Simulation summary

Ni6Ge2Si [P-6] by MACE-MPA-0 (machine-learned potential) (remark: without LO-TO splitting) → highest optical phonon frequency at Γ 360 cm^-1
Zn2SSe [P-4m2] by PET-MAD-S 1.6 (machine-learned potential) (remark: without LO-TO splitting) → highest optical phonon frequency at Γ 314 cm^-1
Hf2RhPt3 intermetallic [P4mm], on the lattice of Hf2RhAu3 by PBEsol (remark: without LO-TO splitting) → highest optical phonon frequency at Γ 155 cm^-1
Ti2TaAl5 intermetallic [Pmmm] by PBEsol (remark: without LO-TO splitting) → highest optical phonon frequency at Γ 359 cm^-1
ZrSSe [P63mc] by r²SCAN+D3(BJ) (remark: without LO-TO splitting) → highest optical phonon frequency at Γ 327 cm^-1
Cd5S2Se3 [R3m], -0.5% biaxial strain in the (0001) plane by PBEsol (remark: without LO-TO splitting) → highest optical phonon frequency at Γ 288 cm^-1
SiP [R3m] by rVV10 (remark: without LO-TO splitting) → highest optical phonon frequency at Γ 525 cm^-1; vs experiment: SiP (Cmc21): highest zone-centre phonon 554 cm⁻¹ (polarised Raman)
Sr2AsI [R-3m], +1.5% uniaxial strain along [1-100] by HSE06 (remark: without LO-TO splitting) → highest optical phonon frequency at Γ 152 cm^-1
Ca4ZnO5 [I4], +3.6% shear strain between [001] and [110] by MACE-MPA-0+D3(BJ) (machine-learned potential) (remark: without LO-TO splitting) → highest optical phonon frequency at Γ 441 cm^-1
TiTaWAl intermetallic [F-43m] by PBEsol (remark: without LO-TO splitting) → highest optical phonon frequency at Γ 324 cm^-1
BSi2As [I-42d] by LDA (remark: without LO-TO splitting) → highest optical phonon frequency at Γ 753 cm^-1
HfVS2Se2 [C2/m] by r²SCAN+rVV10 (remark: without LO-TO splitting) → highest optical phonon frequency at Γ 336 cm^-1